Simulation summary

Q: What does SevenNet-0 (machine-learned potential) give for ScCu2InO4 (C2/m)?
A: The lowest q = 0 optical phonon frequency ν$_{opt}$ (minus sign if imaginary) is 59.32 cm⁻¹.

Task: estimate the PBEsol result for ordered GaP$_{0.5}$As$_{0.5}$ (Cmm2, orthorhombic) (uniaxial strain ∥ [100]: -2%).
Answer: cell volume per atom 21.1 A^3/atom

Q: What does PBEsol give for Nb2O5 (Pbam)?
A: The density ρ is 3.666 g/cm3, the average nearest-neighbor distance is 1.848 Å, the cell parameter a is 5.653 Å, the b-axis length is 12.02 Å, the c lattice constant is 3.544 Å and the shortest Nb–X distance (X any atom) is 1.798 Å.
Experiment gives Nb2O5 (phase not stated) a density of 4.47 g/cm³ (theoretical (fully dense)).

Q: What does PBEsol give for delafossite copper indium oxide ((0001) biaxial strain, ε = -1%)?
A: The cell volume per atom is 13.5 A^3/atom.
As measured, unstrained CuInO2 (R-3m) has a volume of 13.60 Å³/atom (diffraction).